When SrCa2LaCo [P4/mmm] is calculated with DFT (r2SCAN), the formation energy is 0.09 eV atom⁻¹.
We ran r2SCAN+U on Ba2 Co1 O4 [Cmcm] and found that its formation energy is -2.14 eV atom⁻¹.
We ran r2SCAN+U on K2 O6 Pu1 Sc1 [Fm-3m] and found that its formation energy is -2.70 eV atom⁻¹.
We ran DFT (r2SCAN) on SrPt3Rh4O12 [Im-3] and found that its formation energy is -1.04 eV atom⁻¹.
When CaAu4Sn [F-43m] is calculated with DFT (r2SCAN), the formation energy is -0.40 eV atom⁻¹.
We ran DFT (r2SCAN) on Mg6 Pd1 Rh5 [Cmmm] and found that its formation energy is -0.52 eV atom⁻¹.
When strontium bismuth titanate (SrBi4Ti4O15) [Cmc2_1] is calculated with DFT (r2SCAN), the formation energy is -2.53 eV atom⁻¹.
When H5 Ir1 Na2 [Pnma] is calculated with DFT (r2SCAN), the formation energy is -0.40 eV atom⁻¹.
When Cu2 Hf1 Se3 [C2/m] is calculated with DFT (r2SCAN), the formation energy is -0.86 eV atom⁻¹.
We ran DFT (r2SCAN) on Ni4Cu3Ge [Pmma] and found that its formation energy is -0.07 eV atom⁻¹.
When O1 Te1 Zr1 [P4/nmm] is calculated with r2SCAN+rVV10, the formation energy is -2.41 eV atom⁻¹.
When Sb3 Y5 [P6_3/mcm] is calculated with r2SCAN+rVV10, the formation energy is -1.12 eV atom⁻¹. When Sb3 Y5 (P63/mcm) is measured, the formation enthalpy is -888.4 kJ/mol, or -1.151 eV/atom (powder, high-temperature direct synthesis calorimetry).
We ran r2SCAN+rVV10 on BaZr3Se6 [P21/m] and found that its formation energy is -1.71 eV atom⁻¹.
When SrCuGa6 [P4/mmm] is calculated with DFT (r2SCAN), the formation energy is -0.34 eV atom⁻¹.
When Mg8IrSn2 [Immm] is calculated with DFT (r2SCAN), the formation energy is -0.22 eV atom⁻¹.
We ran r2SCAN+rVV10 on C6H12N2O7Te [P-1] and found that its formation energy is -0.60 eV atom⁻¹.
When TbMn2 [Cmcm] is calculated with DFT (r2SCAN), the formation energy is -0.08 eV atom⁻¹.
We ran r2SCAN+rVV10 on Cs1 Li1 Np2 Te4 [Cmcm] and found that its formation energy is -1.37 eV atom⁻¹.
We ran DFT (r2SCAN) on Ag2GeSiS4 [Pmn21] and found that its formation energy is -0.40 eV atom⁻¹.
We ran DFT (r2SCAN) on Cs2 O6 Pu1 Rb2 [C2/m] and found that its formation energy is -1.96 eV atom⁻¹.
When Be2 F6 Na1 Tl1 [C2/c] is calculated with DFT (r2SCAN), the formation energy is -3.10 eV atom⁻¹.
We ran r2SCAN+U on TlBa2Cr2F11 [I4/mmm] and found that its formation energy is -3.39 eV atom⁻¹.
We ran DFT (r2SCAN) on Na2 O4 Pu1 Y1 [P2/m] and found that its formation energy is -2.87 eV atom⁻¹.
We ran r2SCAN+rVV10 on Bi1 La4 S2 Se1 [P2/m] and found that its formation energy is -2.08 eV atom⁻¹.